Computed values

At the r2SCAN level, CuHf2Si4 (Cmcm, No. 63) shows a calculated energy gap of 0.00 eV.

According to r2SCAN, Nb5Ta2Ti4 (P-1, No. 2) has a calculated energy gap of 0.00 eV.

According to r2SCAN, GaNb4C2 (P6_3/mmc, No. 194) has a calculated energy gap of 0.00 eV.

According to HSE06, SnCd2SiP4 (I-4, No. 82) has a calculated energy gap of 2.03 eV.

At the HSE06 level, AlZn2O2N (Cmc2_1, No. 36) shows a calculated energy gap of 3.34 eV.

At the DD-r²SCANH with spin-orbit coupling level, clinopyroxene ZnSiO3 (C2/c) shows a calculated energy gap of 7.43 eV.

At the HSE06 level, W7Cu4Bi4TeO32 (P1, No. 1) shows a calculated energy gap of 2.41 eV.

According to an optimally tuned hybrid with spin-orbit coupling, NbCuN2 (R-3m, No. 166) has a calculated energy gap of 0.89 eV. Measurements on it find an optical gap of 1.3 eV (optical absorption onset).

At the HSE06 level, ferroelectric perovskite TiCdO3 (Pna2_1, No. 33) shows a calculated energy gap of 3.93 eV. Experimentally, TiCdO3 (Pnma) has a band gap of 2.8 eV (powder, diffuse reflectance).

According to r2SCAN, Ag5Mg2Li2 (P-1, No. 2) has a calculated energy gap of 0.00 eV.

At the HSE06 level, SnCdCu2Se2S2 (C2, No. 5) shows a calculated energy gap of 0.88 eV.

At the G0W0 with spin-orbit coupling level, SiTe (Cmc2_1, No. 36) shows a calculated energy gap of 1.13 eV. When SiTe (amorphous) is measured, the optical gap is 1.24 eV (mobility edge to mobility edge transition, pump-probe reflectivity).